Calculated properties

With optB88-vdW+U, we obtain for BaTiNb2O8 (P-3m1) a calculated band gap of 3.2 eV.
With GGA-PBEsol, we obtain for Ac₄N₂O₂BrCl (Cm) a total (electronic + ionic) dielectric constant of 12.
With HSE03, we obtain for InAlBAs₃ (Pmn2₁) a calculated smallest direct gap of 0.894 eV.
Calculations on MgWO₄ (I4₁/a) with GGA-PBEsol yield an average ε_∞ of 4.435 and a n_avg (long-wavelength limit, mean over directions) of 2.106. In experiments on MgWO4 (P2/c), the refractive index is 2.016 (at 1064 nm, middle principal value, prisms).